First-principles data

Calculations on CrCs2O4 (Pnma) with r2SCAN+D4 yield an E_f of -2.2 eV/atom. Experiment gives it a formation enthalpy of -1430 kJ/mol (298 K, thermochemical tables).

With PBE+D3, we obtain for K2NiF4-type RuSr2O4 an incompressibility of 143 GPa.

With rVV10, we obtain for AlNbNi2 (Fm-3m) a cell volume per atom of 14 Å3/atom.

With G0W0@r2SCAN, plus r2SCAN's shift by spin-orbit coupling, we obtain for CdBi2S4 (C2/m) (at the r2SCAN+rVV10 geometry) a calculated minimum vertical gap between the valence and conduction bands of 1.74 eV.